First-principles data

[DFT (LDA)] SiGe in #51, (010) biaxial strain, ε = +1%: lowest Γ-point phonon frequency excluding acoustic modes (imaginary reported as negative) = 103.5 cm⁻¹
[DFT (PBE)] NbP in F-43m: density = 4.739 g/cm³, mean nearest-neighbor separation = 2.416 Å, lattice parameter a = 5.579 Å, minimum distance from Nb to any other atom = 2.416 Å; vs observed: NbP (β, I41md): density 6.48 g/cm³
[PET-MAD-S 1.6 (machine-learned potential)] zincblende aluminum nitride, (111) biaxial strain, ε = +0.75%: V/N = 10.6 A^3/atom; vs observed: unstrained AlN (P63mc): volume 10.43 Å³/atom (diffraction)
[DFT (PBEsol)] Ta2Br in #12: incompressibility = 123 GPa
[DFT (PBEsol)] scandium tantalate in #30: V/N = 11.5 A^3/atom
[GW (G₀W₀@PBE)] LiO4I in I41/a: computed minimum direct band gap = 4.949 eV
[DFT (PBE)] YN in F-43m: density = 4.653 g/cm³, mean nearest-neighbor separation = 2.285 Å, lattice parameter a = 5.276 Å, minimum distance from Y to any other atom = 2.285 Å; vs observed: YN (cubic, Fm-3m): density 5.87 g/cm³
[DFT (PBEsol)] Ca2AuAs in #225, (110) biaxial strain, ε = +1.5%: density = 6.275 g/cm³, mean nearest-neighbor separation = 3.089 Å, shortest center-to-vertex distance in the Au coordination polyhedron = 3.093 Å, d_max from Au to its first coordination shell = 3.140 Å, out-of-plane strain ε_⊥ for the (110) orientation = -1.044 %
[PET-MAD-S 1.6 (machine-learned potential)] MgCd3S2Se2 in #156, in the MgZn3S2Se2 lattice (remark: without LO-TO splitting): maximum zone-center phonon frequency (no LO-TO splitting) = 446 cm⁻¹
[PBE0@PBE] RbMgBO3 in #194: computed bandgap energy = 6.86 eV
[GW (G₀W₀@PBE)] Ca2AsCl in #156, (0001)-plane biaxial strain: +3%, cell clamped out of plane: computed minimum direct band gap = 2.668 eV
[rev-vdW-DF2] hexagonal GaTe in P63/mmc: V/N = 30.8 A^3/atom; vs observed: GaTe (C2/m): volume 29.94 Å³/atom (diffraction)
[DFT (PBEsol)] Ti2WAl5 in #25, (001) biaxial strain, ε = +2%: d_max from Al to its first coordination shell = 2.944 Å, out-of-plane strain ε_⊥ for the (001) orientation = -2.109 %
[DFT (PBEsol)] SrC2 in I4/mmm, on the lattice of CaC2: computed bandgap energy = 0.65 eV
[DFT (r2SCAN)] AgCuSn2 in #164: density of states within about 0.2 eV of the Fermi energy = 0.344 states/eV per atom, ⟨v_F⟩ = 10.58 10⁵ m/s
[r²SCAN+D3(BJ)] Cu2ZnSnO4 in #99, 3 GPa: lattice parameter a = 3.802 Å, c lattice constant = 7.147 Å, density = 6.029 g/cm³, mean nearest-neighbor separation = 1.968 Å, shortest center-to-vertex distance in the Cu coordination polyhedron = 1.925 Å, d_max from Cu to its first coordination shell = 1.935 Å